DFT results

silver metaniobate (R-3c)
functional: PBEsol
mean atomic volume: 11.9 Å³ per atom
experiment: AgNbO3 (Pbcm): volume = 12.15 Å³/atom (292 K, diffraction)

NbInSn (Cmcm)
functional: BEEF-vdW
mean atomic volume: 21.4 Å³ per atom

Ta6CSb (R-3)
functional: MACE-MPA-0 (machine-learned potential)
mean atomic volume: 16.9 Å³ per atom

Tl2SrPb2Se4 (C2/m)
functional: PBEsol
mean atomic volume: 30.6 Å³ per atom

AgSb<sub>3</sub> (R-3m)
functional: PBEsol
mean atomic volume: 25.5 Å³ per atom

InGa<sub>4</sub>P<sub>5</sub> (I-4m2)
functional: PET-OMat-S (machine-learned potential)
mean atomic volume: 21.9 Å³ per atom

Cd<sub>3</sub>ZnS<sub>3</sub>Te (P3m1), +1.5% isotropic strain within the (0001) plane
functional: r2SCAN
mean atomic volume: 26.6 Å³ per atom

TiRhPt (P63/mmc)
functional: PBEsol
mean atomic volume: 14.5 Å³ per atom

cubic aluminum monophosphide, +1% isotropic strain within the (110) plane
functional: r2SCANh
mean atomic volume: 20.7 Å³ per atom

IrPt (Pm-3m)
functional: HSE06
mean atomic volume: 14.9 Å³ per atom

LaCoGa<sub>5</sub> (P4/mmm)
functional: r2SCAN
mean atomic volume: 18.5 Å³ per atom

CaInSiH (P3m1)
functional: rSCAN
mean atomic volume: 19.8 Å³ per atom